DFT results

InAgMg2Te4 (space group I-42m, tetragonal) was studied in r2SCAN, where its atomic volume equals 34.0 Å3/atom.
Ga2In4Sb3As3 (space group P3m1, trigonal) was studied in LDA, where its atomic volume equals 28.8 Å3/atom.
ordered In0.25Ga0.75P0.75Sb0.25 (space group P3m1, trigonal) (under 3 GPa) was studied in r2SCAN, where its atomic volume equals 22.8 Å3/atom.
Within N12, ordered In0.4Ga0.6As0.6P0.4 (space group R3m, rhombohedral) is found to have an atomic volume of 23.5 Å3/atom.
Tl2OsTi (space group F-43m, cubic) was studied in SevenNet-l3i5 (machine-learned potential), where its atomic volume equals 19.7 Å3/atom.
In the lab, unstrained MoB (I41/amd) shows a volume of 10.23 Å³/atom (diffraction). Within OFR2, β-molybdenum monoboride (space group Cmcm, orthorhombic) ((010) in-plane biaxial strain of +0.5%) is found to have an atomic volume of 10.3 Å3/atom.
LiNbO3-type zinc metatitanate (space group R3c, rhombohedral) (+0.8% uniaxial deformation along [1-100]) was studied in PBEsol, where its atomic volume equals 10.2 Å3/atom.
Zr2Hf4Mg3 (space group P-1, triclinic) was studied in SG4, where its atomic volume equals 22.3 Å3/atom.
Within HSE06, SnHgCu2STe3 (space group Cm, monoclinic) (under 1.5 GPa) is found to have an atomic volume of 27.3 Å3/atom.
W2SiC (space group Imm2, orthorhombic) was studied in PBEsol, where its atomic volume equals 12.6 Å3/atom.
WV4Zr (space group F-43m, cubic) (under 6 GPa) was studied in optB88-vdW, where its atomic volume equals 14.8 Å3/atom.
In3ZnPSe4 (space group P1, triclinic) was studied in BEEF-vdW, where its atomic volume equals 28.6 Å3/atom.
Experiment gives unstrained HfB2 (P6/mmm) a volume of 9.90 Å³/atom (diffraction). AlB2-type hafnium diboride ((10-10) in-plane biaxial strain of +0.75%) was studied in PET-MAD-S 1.6 (machine-learned potential), where its atomic volume equals 9.9 Å3/atom.
Ga2SiSe (space group I-42d, tetragonal) ((100) in-plane biaxial strain of -1%) was studied in SevenNet-l3i5 (machine-learned potential), where its atomic volume equals 24.5 Å3/atom.
ErAuCu4 (space group F-43m) was studied in CHGNet 0.3.0 (machine-learned potential), where its atomic volume equals 14.9 Å3/atom.
Within r2SCAN, In2AlN3 (space group Imm2, orthorhombic) is found to have an atomic volume of 13.7 Å3/atom.
Within HSE06, CdSn4Te5 (space group I4/m, tetragonal) is found to have an atomic volume of 31.3 Å3/atom.
Within HSE06, Lu2MgO4 (space group Cmce, orthorhombic) is found to have an atomic volume of 11.9 Å3/atom.
Within r2SCAN-L, ordered Al2Sn0.5Si0.5Se (space group I-4, tetragonal) is found to have an atomic volume of 25.0 Å3/atom.
In the lab, CaTiO3 (Pnma) shows a volume of 11.17 Å³/atom (298 K, diffraction). Within PBE0, CaTiO3 (calcium titanate) (space group R-3, rhombohedral) is found to have an atomic volume of 12.0 Å3/atom.
Ag4Y6CeLa (space group I4/mmm, tetragonal) was studied in MACE-MPA-0 (machine-learned potential), where its atomic volume equals 27.3 Å3/atom.
Hf3SrBaSe8 (space group Cm, monoclinic) was studied in MACE-MPA-0 (machine-learned potential), where its atomic volume equals 30.5 Å3/atom.
ZnNa2O2 (space group I4/mmm, tetragonal) was studied in LDA, where its atomic volume equals 13.4 Å3/atom.
Sr4GeTe5 (space group I4/mmm, tetragonal) was studied in r2SCAN, where its atomic volume equals 35.8 Å3/atom.